Computed values

compound, space group, observed, method, result
MgBe2H6, "C2/c, #15", -, r²SCANh, theoretical least direct gap 6.15 eV; density 1.03 g/cm³; energy above competing phases 17 meV/atom
LiCaCuS2, "P3m1, #156", -, r²SCANh, theoretical least direct gap 2.92 eV; density 3.30 g/cm³; energy above competing phases -2 meV/atom
Ga3AlO6, P-1, "Al0.5Ga1.5O3 (alloy, monoclinic beta, C2/m): band gap = 5.15 eV (film, XPS energy loss onset)", hybrid DFT (HSE06), theoretical least direct gap 4.66 eV
ScSb3Te6, C2/m, -, r²SCAN+rVV10, theoretical least direct gap 0.69 eV
CuPdO2, "P4_2/mmc, #131", -, r²SCAN+U, theoretical least direct gap 1.46 eV
Ba6Ni3ScHfOsO18, "R3m, #160", -, DFT (r2SCAN), theoretical least direct gap 0.48 eV
palladium selenite, "P2_1/m, #11", "PdSeO3 (P21/m): optical gap = 2.71 eV (nanostructure, 2 layers, UV-vis absorption)", hybrid DFT (HSE06), theoretical least direct gap 3.22 eV; theoretical band gap with spin-orbit coupling 2.80 eV
aluminum antimonate, "P-42_1m, #113", -, hybrid DFT (HSE06), theoretical least direct gap 3.72 eV